DFT results

Rb2SCl6 in #225 was studied in HSE06+BSE, where its Eb (lowest direct exciton) equals 1.034 eV and its E_opt (first bright exciton) equals 2.095 eV.

ordered GaSe0.75S0.25 in #186 (biaxially strained by +1.2% in the (0001) plane) was studied in HSE06+D3(BJ) (remark: without LO-TO splitting), where its highest Γ-point phonon frequency equals 336 cm^-1. When unstrained GaSe0.75S0.25 (alloy, P-6m2) is measured, the highest zone-centre phonon is 324.9 cm⁻¹ (300 K, Raman scattering).

Within HSE06+D3, Au2SiS3 in #36 is found to have an average volume per atom of 23 Å3/atom.

ScTiRuFe in #216 was studied in MACE-MPA-0 (machine-learned potential), where its polycrystalline longitudinal sound velocity equals 6.076 km/s, its vt (polycrystal) equals 3.226 km/s and its Debye temperature from elastic constants equals 434.9 K.

Within DFT-HSE06, LaY2NC2 in #164 (biaxially strained by -1% in the (0001) plane) (remark: without LO-TO splitting) is found to have a highest Γ-point phonon frequency of 485 cm^-1.

Within PET-OMat-S (machine-learned potential), Ti3Cu2Al in #123 is found to have an incompressibility of 117 GPa.

Within DFT-PBEsol, NbTiZnIn in P4mm (remark: doubtful) is found to have an unscreened plasma frequency along c of 2.226 eV.

LaZrCo2Ge2 in #164 was studied in HSEsol, where its computed electronic band gap equals 0.0 eV.

NbGa in #63 was studied in DFT (LDA), where its electronic density of states near the Fermi level (within about 0.2 eV) equals 0.265 states/eV per atom and its average vF equals 4.315 10⁵ m/s.

Within DFT-HSE06, zinc gallate spinel (at 1.5 GPa) is found to have a computed Eg^dir of 4.610 eV.

Within DFT (LDA), Bi3InS6 in R3m is found to have a ΔHf of -0.6 eV/atom.

Y2RuNi3 in R-3m was studied in DFT-r2SCAN, where its electronic density of states near the Fermi level (within about 0.2 eV) equals 0.834 states/eV per atom.

La4SiGeS2 in #119 was studied in DFT-r2SCAN (remark: doubtful: the average over energy may be far from the value at the Fermi level itself, and can even change the other way), where its electronic density of states near the Fermi level (within about 0.2 eV) equals 0.244 states/eV per atom.

HP1-silicon disulfide was studied in r²SCAN+D3(BJ), where its min. optical phonon freq. at Γ (imag. as negative) equals 83.49 cm^-1.

Within r²SCAN+rVV10, Zr4NiSn in I422 is found to have an electronic density of states near the Fermi level (within about 0.2 eV) of 1.128 states/eV per atom.

Within BEEF-vdW, La2Pd3 in #71 is found to have an average volume per atom of 24 Å3/atom.